r²SCAN+rVV10 gives InYBa2Se5 in Cmc2_1 (at 300 kelvin) a lattice thermal conductivity within one 100 nm grain (a) of 2.3 W/(m K), a lattice thermal conductivity within one 100 nm grain (b) of 0.73 W/(m K) and a lattice thermal conductivity within one 100 nm grain (c) of 0.94 W/(m K).

r²SCAN+rVV10 predicts that thallium bromide (TlBr) in Cmcm (remark: without LO-TO splitting) has a highest zone-center phonon frequency of 83 cm-1.

r²SCAN gives ScGdS3 in Pnma (at 600 kelvin) a frequency below which heat is carried in 100 nm grains (50%) of 60 cm-1 and a frequency below which heat is carried in 100 nm grains (90%) of 253 cm-1.

r²SCAN+rVV10 gives C10H18N2O6Zn2 in P2_1/c a vibrational free energy (50 K) of 216 meV/atom, a vibrational free energy (100 K) of 216 meV/atom, a vibrational free energy (200 K) of 211 meV/atom, a vibrational free energy (298 K) of 203 meV/atom, a vibrational free energy (600 K) of 161 meV/atom and a vibrational free energy (1000 K) of 69 meV/atom.

r²SCAN with spin–orbit coupling predicts that AlCuTeS in I2_12_12_1 (remark: The undoped crystal's own electrons and holes change the coefficient by 10 μV/K or more up to 10¹⁸ per cm³ at 900 K, and the second set's often at heavier doping and lower temperature too. Those values hang on the gap, and on giving electrons and holes the same relaxation time. r2SCAN usually makes a gap too narrow. HSE06 gives these bands a gap of 1.65 eV) has a undoped conductivity over relaxation time (a, 600 K) of 9.4e-05 ×10¹⁸ per Ω m s, a undoped conductivity over relaxation time (a, 900 K) of 0.0078 ×10¹⁸ per Ω m s, a undoped conductivity over relaxation time (b, 600 K) of 8.9e-05 ×10¹⁸ per Ω m s, a undoped conductivity over relaxation time (b, 900 K) of 0.0074 ×10¹⁸ per Ω m s, a undoped conductivity over relaxation time (c, 600 K) of 8.3e-05 ×10¹⁸ per Ω m s and a undoped conductivity over relaxation time (c, 900 K) of 0.0067 ×10¹⁸ per Ω m s.

r²SCAN gives GaLaOS2 in Pbcm (at 600 kelvin) a frequency below which heat is carried (50%) of 56 cm-1 and a frequency below which heat is carried (90%) of 379 cm-1.

r²SCAN gives La3CdAlS7 in P63 a mean on site force constant (La) of 106 N/m, a mean on site force constant (Cd) of 85 N/m, a mean on site force constant (Al) of 207 N/m and a mean on site force constant (S) of 106 N/m.

r²SCAN gives beta-Y2NCl3 a rms displacement at 298 K (Cl, a) of 0.116 Å, a rms displacement at 298 K (Cl, b) of 0.112 Å and a rms displacement at 298 K (Cl, c) of 0.112 Å.

r²SCAN predicts that ordered LiBa0.5Ca0.5P in P-3m1 (remark: without LO-TO splitting) has a highest zone-center phonon frequency of 409 cm-1.

r²SCAN predicts that ordered In0.5Ga0.5S in I4/mcm (at 300 kelvin) has a lattice thermal conductivity of 2.2 W/(m K), an isotopically pure lattice thermal conductivity of 2.2 W/(m K), a lattice thermal conductivity in 100 nm grains of 1.8 W/(m K), a lattice thermal diffusivity of 1.3 mm²/s, an isochoric heat capacity of 1.65 MJ/(m³ K) and a heat capacity weighted anharmonic linewidth percent of frequency of 6.4.

r²SCAN gives cubic zirconium pyrophosphate in Pa-3 a mean electronic permittivity of 2.74.

r²SCAN predicts that AlCuGeS4 in I-4 has a strongest infrared line of 368 cm-1, a strongest infrared line's intensity of 639 km/mol, a total infrared intensity of 2238 km/mol and a highest polar longitudinal frequency of 468 cm-1.

GGA-PBEsol predicts that Co2Ni in P-3m1 has a current weighted mean free path at 300 K of 69 nm and a currents spin polarisation towards the majority of 88 %.

HSE06 with spin–orbit coupling gives rucklidgeite (Bi2PbTe4) a undoped conductivity over relaxation time (a, 300 K) of 0.39 ×10¹⁸ per Ω m s, a undoped conductivity over relaxation time (a, 600 K) of 2.6 ×10¹⁸ per Ω m s, a undoped conductivity over relaxation time (a, 900 K) of 5.9 ×10¹⁸ per Ω m s, a undoped conductivity over relaxation time (c, 300 K) of 0.047 ×10¹⁸ per Ω m s, a undoped conductivity over relaxation time (c, 600 K) of 0.43 ×10¹⁸ per Ω m s and a undoped conductivity over relaxation time (c, 900 K) of 1.2 ×10¹⁸ per Ω m s.

r²SCAN gives Er2O2Se in P-3m1 (remark: without LO-TO splitting) a highest zone-center phonon frequency of 483 cm-1.

r²SCAN+U gives IrNiSbO6 in P4_2nm (at 600 kelvin) a median free path (heat carriers) of 52 nm, a median speed (heat carriers) of 3.4 km/s and a median lifetime (heat carriers) of 12 ps.

r²SCAN and r²SCAN+rVV10 gives GaMgAgTe3 in Cm a static dielectric constant of 10.2.

HSE06 with spin–orbit coupling predicts that electrons in Rb2SeCl6 in Fm-3m has a Seebeck coefficient at 600 K (doping 1e+18 per cm³) of -622 μV/K, a Seebeck coefficient at 600 K (doping 1e+19 per cm³) of -424 μV/K, a Seebeck coefficient at 600 K (doping 1e+20 per cm³) of -232 μV/K and a Seebeck coefficient at 600 K (doping 1e+21 per cm³) of -75 μV/K.

PBEsol with spin–orbit coupling gives SnNi3 in P6_3/mmc a phonon-limited resistivity at 300 K of 11.0 μΩ cm. Measurements on it find a resistivity of 6.5 μΩ cm (single crystal, 300 K, resistivity with current along c).

r²SCAN and HSE06 predicts that AgZn3C4O12 in C2 (remark: signs depend on the cell's orientation) has a piezoelectric strain coefficient (d34) of 5.1 pC/N and a piezoelectric strain coefficient (d36) of -1.2 pC/N.

r²SCAN predicts that ordered W0.25Mo0.75Se0.5S1.5 in P-6m2 has a powder d of 1.30 pm/V, a largest d with pump and harmonic polarised alike of 1.88 pm/V and a Miller ratio of 0.001 pm/V.

r²SCAN gives InTl3F6 in Fm-3m an energy above hull of 54 meV/atom, a cohesive energy of 3.64 eV/atom, a density of 6.95 g/cm³ and a formation energy with spin-orbit coupling of -2.184 eV/atom.

r²SCAN with spin–orbit coupling predicts that electrons in ordered Ba1.5Sr0.5ZnWO6 in R3m has a Seebeck coefficient at 300 K (doping 1e+18 per cm³) of -674 μV/K, a Seebeck coefficient at 300 K (doping 1e+19 per cm³) of -476 μV/K, a Seebeck coefficient at 300 K (doping 1e+20 per cm³) of -281 μV/K and a Seebeck coefficient at 300 K (doping 1e+21 per cm³) of -108 μV/K.

r²SCAN+rVV10 predicts that ErSeI in Pmmn (remark: 4f levels left out) has an energy above hull of 0.0 meV/atom, a density of 6.05 g/cm³ and a formation energy with spin-orbit coupling of -1.921 eV/atom.